Calculated properties

Compound; Space group; System; Functional; Remark; Result; lab value
Zr₅Ag₂H₈ (zirconium silver hydride); I4/mmm; (001) surface; DFT-PBEsol; -; E_vac − EF 4.46 eV; -
LaYB₂O₆(100) slab; P1̄; -; DFT (r2SCAN); -; surface energy per unit area 1.07 J m⁻²; -
Ra-Al compound RaAl₄; I4/mmm; -; DFT (r2SCAN); -; "G-modulus 36 GPa; Young's modulus 88 GPa"; -
barium copper sulfur fluoride; P4/nmm; -; hybrid DFT (HSE06); -; calculated energy band gap 2.76 eV; band gap = 3.2 eV (optical measurement)
BeThN₂ (beryllium thorium nitride); Cmcm; -; DFT (r2SCAN); -; calculated minimum direct band gap 0.58 eV; -
CuBe₃AlO₅ (copper beryllium aluminum oxide); R3m; (112̄3) surface; DFT-PBEsol; may be polar; surface energy per unit area 1.81 J m⁻²; -
barium hexagallate; P6₃mc; -; hybrid DFT (HSE06); -; calculated energy band gap 4.09 eV; -
barium yttrium oxide; P2/m; -; DFT (r2SCAN); -; bulk modulus B 94 GPa; -